- TiAg (space group Pmma): DFT-PBEsol V/N 16.3 A^3/atom [lab value: TiAg (P4/mmm): volume 17.17 Å³/atom (diffraction)]
- BaSrO4 (space group C2/m), 1 + 1 superlattice: DFT-PBEsol (remark: doubtful: two programs disagree under PBEsol) V/N 15.0 A^3/atom
- ScCoZn (space group Imma): DFT (r2SCAN) V/N 14.6 A^3/atom
- ordered Sn3Te0.5Se0.5 (space group Pmmm), 1 + 1 superlattice: SevenNet-0 (machine-learned potential) V/N 29.8 A^3/atom
- SmBiO2Br2 (space group P4mm), 1 + 1 superlattice: r²SCAN+D3(BJ) V/N 20.2 A^3/atom
- Sr2LiCuP2 (space group Pmm2), 1 + 1 superlattice: PET-OMat-S (machine-learned potential) V/N 21.8 A^3/atom
- Mo2CoCu (space group Pmm2): PET-OMat-S (machine-learned potential) V/N 13.3 A^3/atom
- MgZnC3 (space group P2/c), 2 + 2 superlattice: DFT (r2SCAN) V/N 12.2 A^3/atom